First-principles data

Q: What does HSE06 give for ErOF (P4/nmm)?
A: The largest atomic spin magnetic moment is 2.970 μ_B.

Q: What does WC give for orthorhombic Zn$_3$Se$_2$Te (Imm2, orthorhombic)?
A: The lowest q = 0 optical phonon frequency ν$_{opt}$ (minus sign if imaginary) is 52.37 cm⁻¹.

Task: estimate the MS2 result for IrCu (R-3m).
Answer: density of states within about 0.2 eV of the Fermi energy 1.110 states/eV per atom and mean Fermi velocity ⟨v$_F$⟩ 3.929 10⁵ m/s

Task: estimate the PET-OMat-S (machine-learned potential) result for rhombohedral IrV$_2$C (R$\bar{3}$m, rhombohedral).
Answer: lowest q = 0 optical phonon frequency ν$_{opt}$ (minus sign if imaginary) 101.1 cm⁻¹

Q: What does vdW-DF3-opt2 give for KNa2VO4 (I-42m)?
A: The cell volume per atom is 15 Å³ per atom.

Q: What does LDA give for Rb2K3AuO2Te (Pmm2)?
A: The calculated VBM–CBM gap is 1.3 eV.

Task: estimate the PBEsol result for chalcopyrite CdGeAs2 (I-42d) (+3% uniaxial strain along [110]).
Answer: E$_{strain}$ 5.024 meV atom⁻¹ and uniaxial stress (tension positive) 2.107 GPa

Task: estimate the SevenNet-l3i5 (machine-learned potential) result for tetragonal AlNi$_2$AgO$_4$ (I$\bar{4}$2m, tetragonal) (under biaxial strain of +1.2% in the (110) plane) (remark: doubtful: the cells may differ in a second way, such as a distortion that only some of them made, so their differences needn't come from the stated change; without LO-TO splitting).
Answer: top zone-centre optical mode 662 cm⁻¹

Q: What does PET-OMAD-S (machine-learned potential) give for TaNb2 (Cmcm)?
A: The cell volume per atom is 18 Å³ per atom.

Q: What does r²SCAN give for tetragonal Al$_3$InAu$_2$ (P$\bar{4}$m2, tetragonal)?
A: The 300 K lattice-scattering resistivity in the basal plane is 6.702 uOhm cm, the phonon-limited electrical resistivity ρ$_c$ at 300 K is 7.650 uOhm cm, the dimensionless electron–phonon coupling λ$_{el}$-ph is 0.367 and the electron mean free path λ (300 K) is 17.39 nm.

Q: What does GW (G₀W₀@HSE06) give for rhombohedral PdTi$_2$Te$_3$Se$_3$ (R3, rhombohedral)?
A: The calculated VBM–CBM gap is 0.5 eV.

In experiments on CoZr2 (I4/mcm), the volume is 18.62 Å³/atom (diffraction).
Task: estimate the r²SCAN result for tetragonal CoZr$_2$ (I4/mcm, tetragonal).
Answer: cell volume per atom 18 Å³ per atom

When MgSc2Se4 (Fd-3m) is measured, the optical gap is 2.3 eV (a weak edge, below a stronger one near 2.8 eV, at 295 K, from a Tauc plot of absorption, on a powder).
Q: What does DD-r2SCANH give for tetragonal magnesium scandium selenide (I$\bar{4}$2m, tetragonal)?
A: The calculated VBM–CBM gap is 3.8 eV.

Task: estimate the r2SCAN+D3(BJ) result for monoclinic AlLuCl$_6$ (C2, monoclinic).
Answer: lowest q = 0 optical phonon frequency ν$_{opt}$ (minus sign if imaginary) 57.47 cm⁻¹

Experiment gives RbPSe3 (P3121) a volume of 29.22 Å³/atom (100 K, diffraction).
Q: What does r²SCAN give for RbPSe3 (Immm)?
A: The cell volume per atom is 32 Å³ per atom.

Q: What does LDA give for tetragonal Al$_5$Rh$_4$Co (P4/m, tetragonal) (remark: doubtful: it includes the strain energy of another functional's geometry)?
A: The E$_f$ is -1.0 eV atom⁻¹.